| Crystal | Symmetry | Case | Functional | Remark | Result | measured |
|---|---|---|---|---|---|---|
| SnAg2CaSe4 | I-4 | - | r2SCAN | doubtful | in-plane (⊥ c) lattice thermal conductivity at 300 K 0.358 W/m-K | - |
| Ti4MoPd3 | P4/mmm | - | PBEsol | - | c33 235.2 GPa; c44 24.13 GPa; νH 0.415; longitudinal sound velocity vl (polycrystalline) 5.137 km s⁻¹; transverse elastic wave velocity in the polycrystal 1.962 km s⁻¹; θD^el 267.0 K | - |
| B19 PtV | - | +1.5% uniaxial strain along [001] | PBEsol | - | volume 13.9 A^3/atom | unstrained PtV (P4/mmm): volume = 14.08 Å³/atom (diffraction) |
| Pt4ScY3Sb4 | P-43m | - | PET-OMAD-S (machine-learned potential) | - | transverse elastic wave velocity in the polycrystal 2.308 km s⁻¹; θD^el 270.8 K | - |